Compound	Symmetry	Case	Theory	Remark	Result	experiment
1T-HfS2	P-3m1	uniaxially strained by -1% along [1-100]	HSE06@PBE	-	computed VBM–CBM gap 1.7 eV	unstrained HfS2 (1T, CdI2-type, P-3m1): band gap = 1.99 eV (300 K, optical absorption)
ZrAs2	Pnma	under +6.75% shear between [100] and [010]	rSCAN	-	computed VBM–CBM gap 0.0 eV	-
Hf2ZrSe6	P-3m1	-	DFT-PBE	-	volume 24 Å³/atom	-
ZnPtO3	Cmcm	-	SevenNet-l3i5 (machine-learned potential)	-	frequency of the lowest Γ-point optical mode (negative values denote imaginary frequencies) -31.93 cm^-1	-
PbCd3S4	R3m	-	SevenNet-0 (machine-learned potential)	-	C11 52.77 GPa; C12 40.61 GPa; C13 32.24 GPa; C33 76.56 GPa; C44 -4.52 GPa	-
Hf2S3Se	Imm2	on the lattice of Mo2S3Se	r2SCAN+D3(BJ)	-	mean density of states in a window of roughly ±0.4 eV centred on EF 0.245 states/eV per atom	-
Al2AsSb	P-4m2	uniaxially strained by +1% along [110]	PBE+D3(BJ)	-	total energy per atom referenced to zero strain 0.494 meV per atom; σ (uniaxial, tension positive) 0.633 GPa	-
InGa3S4	P3m1	-	SevenNet-0+D3(BJ) (machine-learned potential)	-	frequency of the lowest Γ-point optical mode (negative values denote imaginary frequencies) 19.01 cm^-1	-
InAlP2	P-4m2	(001) in-plane biaxial strain of +1%	DFT-PBE	-	cell parameter a 4.084 Å; c-axis length 5.671 Å; ρ_calc 3.576 g cm⁻³; avg. NN distance rNN 2.451 Å; shortest P–neighbor distance in the first coordination shell 2.413 Å; distance from P to its farthest first-shell neighbor 2.564 Å	-
Ti4TaCN4	Imm2	-	SevenNet-0 (machine-learned potential)	without LO-TO splitting	highest phonon wavenumber at q = 0 (without LO–TO splitting) 591 cm^-1	-
MoTe2	-	free-standing 2D crystal	DFT (LDA)	-	mean 2D Young's modulus 89.44 N/m	-
Na6MnAs3P	P6_3mc	-	DFT-PBE	-	largest local spin magnetic moment μ_spin 1.980 Bohr magnetons	-
Lu2ScAlO6	P4/mmm	-	DFT-PBEsol	-	ρ_calc 7.807 g cm⁻³; avg. NN distance rNN 2.011 Å; cell parameter a 3.825 Å; c-axis length 7.529 Å; average distance from the Lu site to its 12 nearest neighbors 2.691 Å	-
rock salt NbC	Fm-3m	-	DFT-PBEsol	-	ρ_calc 7.940 g cm⁻³; avg. NN distance rNN 2.222 Å; cell parameter a 4.444 Å; average distance from the C site to its 6 nearest neighbors 2.222 Å	density = 7780 kg/m³ (298 K), a = 4.469 Å
Na2S3	Cmc2_1	-	PET-MAD-S 1.6 (machine-learned potential)	-	volume 21 Å³/atom	-
Nb4Te3SSe4	-	sheet	DFT (r2SCAN)	doubtful	WF 5.0 eV	-
GeSi7	R3	-	DFT-PBE	-	mean density of states in a window of roughly ±0.2 eV centred on EF 0.093 states/eV per atom	-
GeSb2Se2Te2	R3m	-	rVV10	-	frequency of the lowest Γ-point optical mode (negative values denote imaginary frequencies) 32.17 cm^-1	-
BaSrZr2O6	Amm2	+3% (010) biaxial strain, out-of-plane dimension fixed	PET-OMat-S (machine-learned potential)	-	total energy per atom referenced to zero strain 25.33 meV per atom; average in-plane stress (tensile positive) 8.246 GPa	-
cubic SrTiO3	Pm-3m	-	AM05	-	me* 0.54 m_e	electron mass = 1.8 mₑ (roughly, a density-of-states mass, at light doping, below 9 K, from the electronic specific heat, on Nb-doped single crystals)
Fe2IrPd5	I4/mmm	P = 8 GPa	MACE-MPA-0 (machine-learned potential)	-	volume 14 Å³/atom	-
Pb2SnGeS6	Amm2	-	DFT-PBEsol	-	computed lowest direct band-gap energy E_dir 1.168 eV	-
SrBaTi2O6	P4/mmm	-	MACE-MPA-0 (machine-learned potential)	-	volume 13 Å³/atom	-
W3MoO12	Amm2	uniaxially strained by +1.2% along [010]	DFT (r2SCAN)	-	distance from O to its farthest first-shell neighbor 1.905 Å; mean transverse strain ε_trans -0.446 %	-